Calculated properties

compound & symmetry & system & functional & remark & electron work function [eV] & measured \\
\hline
ThPt$_2$Si$_2$(1 0 0) surface & P4/nmm & 4.3 Å film & DFT-LDA & - & 4.5 & - \\
yttrium diboride (YB$_2$) & - & slab cut parallel to the (11$\bar{2}$0) plane, about 12 Å thick, with Lu for the outermost Y & DFT (PBEsol) & - & 3.4 & - \\
Sn$_3$SSe$_5$ & - & Se-site P (site 4 of 5) in a sheet, 1 in 15 & r2SCAN meta-GGA & - & 6.3 & - \\
nickel monosilicide (NiSi) & - & slab cut parallel to the (001) plane, about 11 Å thick, with Ge for the outermost Si & DFT (PBE) & - & 4.5 & - \\
rock-salt gadolinium antimonide(0 0 1) surface & - & 12.2 Å film & DFT-LDA & - & 4.3 & - \\
CoFe(0 1 0) surface & P2$_1$/m & 7.9 Å film & AM05 & - & 4.7 & - \\
ZrTiSe$_2$Te$_2$ & - & neutral missing Se atom (next to 1 Ti and 2 Zr) in a sheet, 36-atom cell & r2SCAN meta-GGA & doubtful & 5.0 & - \\
HfSeTe & P3m1 & freestanding sheet, 2 layers & PBE+D3(BJ) & doubtful & 4.8 & - \\
alpha-silver difluoride & Pbca & freestanding sheet, 2 layers & DFT-LDA & - & 7.3 & - \\
SnCuO$_2$ & P4mm & freestanding sheet, 1 layer & DFT-LDA & doubtful & 5.3 & - \\
molybdenum diphosphide (MoP$_2$) & Cmc2$_1$ & (0 1 0) surface plane, 16.7 Å film & DFT (PBEsol) & - & 4.8 & - \\
Ni3Fe & - & (111) film, about 10 Å thick & DFT (PBE) & - & 5.0 & - \\
1T'-molybdenum ditelluride & - & freestanding sheet, 2 layers & DFT-LDA & - & 4.7 & MoTe2 (1T' (monoclinic), P21/m): work function 4.5 eV (film, UPS) \\
α-Sr$_2$VO$_4$(0 0 1) surface & I4/mmm & 18.8 Å film & DFT (PBEsol) & - & 1.9 & - \\
TaS2 & R-3m & sheet, 1 layer & vdW-DF2 & - & 5.2 & TaS2 (P63/mmc): work function 5.6 eV \\
PtAgCuZn(1 1 0) surface & Pmm2 & 4.5 Å film & DFT (PBEsol) & doubtful: the k-mesh, or the interpolation on it, may be too coarse & 4.9 & - \\